Q: What does r²SCAN give for L12 Cu₃Pt (uniaxial strain ∥ [110]: -3%) (remark: doubtful)?
A: The mean carrier speed at the Fermi energy is 5.645 10⁵ m/s.

Q: What does GGA-PBEsol give for L12-ordered Fe₃Pt (uniaxial strain ∥ [110]: +4.5%)?
A: The mean carrier speed at the Fermi energy is 3.271 10⁵ m/s, the degree of spin polarisation around E_F is -56.69 %, the largest local spin magnetic moment μ_spin is 2.779 μ_B, the energy relative to the unstrained structure is 4.697 meV/atom and the tension-positive uniaxial stress is 1.671 GPa.
In the lab, unstrained Fe3Pt (Pm-3m) shows an ordered moment of 2.7 μB (for Fe).

Task: estimate the r²SCAN result for rhombohedral AuBa₂Ir in #160 (+2.4% (0001) biaxial strain, out-of-plane dimension fixed).
Answer: mean carrier speed at the Fermi energy 2.129 10⁵ m/s and mean in-plane stress σ_∥ (positive = tensile) 2.084 GPa

Task: estimate the AM05 result for rhombohedral BaIrLa₂ in #166 (+1% equibiaxial strain in (0001)) (remark: doubtful).
Answer: mean carrier speed at the Fermi energy 2.908 10⁵ m/s

Q: What does GGA-PBEsol give for PdCuIn2 in P-6m2 (remark: doubtful)?
A: The mean carrier speed at the Fermi energy is 6.559 10⁵ m/s.

Q: What does HSE06+D3(BJ) give for tetragonal I in #139 (remark: doubtful)?
A: The mean carrier speed at the Fermi energy is 16.26 10⁵ m/s.

Task: estimate the LDA result for tetragonal NbPt₃ in #139 (+2.4% (001) biaxial strain, out-of-plane dimension fixed).
Answer: mean carrier speed at the Fermi energy 4.284 10⁵ m/s

Task: estimate the v2-sregTM result for alpha-CTa₂ in #164 (-4.5% (101̄0) biaxial strain, out-of-plane dimension fixed) (remark: doubtful).
Answer: mean carrier speed at the Fermi energy 4.269 10⁵ m/s

Q: What does vdW-DF-cx give for B3 HfN (remark: doubtful)?
A: The mean carrier speed at the Fermi energy is 7.444 10⁵ m/s.

Q: What does optB86b-vdW give for orthorhombic CdInPdPt in #47 (remark: doubtful)?
A: The mean carrier speed at the Fermi energy is 7.669 10⁵ m/s.

Q: What does SCAN+rVV10 give for TiTe3 in P4/mmm (remark: doubtful)?
A: The mean carrier speed at the Fermi energy is 8.364 10⁵ m/s.

Q: What does r²SCAN give for rhombohedral IPSrZr in #160?
A: The mean carrier speed at the Fermi energy is 1.577 10⁵ m/s.